When AlYO3 perovskite (-1.2% uniaxial strain along [100]) is calculated with DFT-r2SCAN, the a-axis lattice constant is 5.262 Å, the cell length b is 7.404 Å, the cell length c is 5.194 Å, the D_calc is 5.379 g/cc, the ⟨d_NN⟩ is 1.970 Å and the min. Y–1NN distance is 2.251 Å. When AlYO3 (Pnma) is measured, a = 5.33, b = 7.37, c = 5.18 Å (on the paper's own axes). When unstrained AlYO3 (perovskite, Pnma) is measured, the density is 5.37 g/cm³ (single crystal).
When Zn4LaCa in No. 216 is calculated with DFT-PBEsol, the ΔE_f is -0.3 eV/atom.
When Al3RuMn2 in No. 123 is calculated with DFT-HSE06 (remark: doubtful), the bulk modulus K is 115 GPa.
We ran DFT-PBEsol on WMoRhCu in Pmmm and found that its ν_H is 0.338, its polycrystalline longitudinal sound velocity is 5.495 km s⁻¹, its aggregate shear-wave velocity V_S is 2.717 km s⁻¹ and its Debye characteristic temperature from elastic data is 377.4 K.
We ran r2SCAN+rVV10 on KNa2Au3SbP in R3m (-1.6% biaxial strain in the (0001) plane) and found that its cell volume per atom is 24 Å3/atom.
When Mo4HfSc in No. 216 (at 5 GPa) is calculated with HISS (remark: without LO-TO splitting), the top zone-centre optical mode is 332 cm^-1.
We ran DFT-r2SCAN on beta-NaS in No. 194 and found that its ΔE_f is -1.0 eV/atom. In the lab, it shows a formation enthalpy of -398 kJ/mol for Na2S2 (powder, 298.15 K, experimental value quoted from the National Bureau of Standards tables).
When AgBa2Br5 in C2/c is calculated with DFT-r2SCAN, the static ε_r is 9.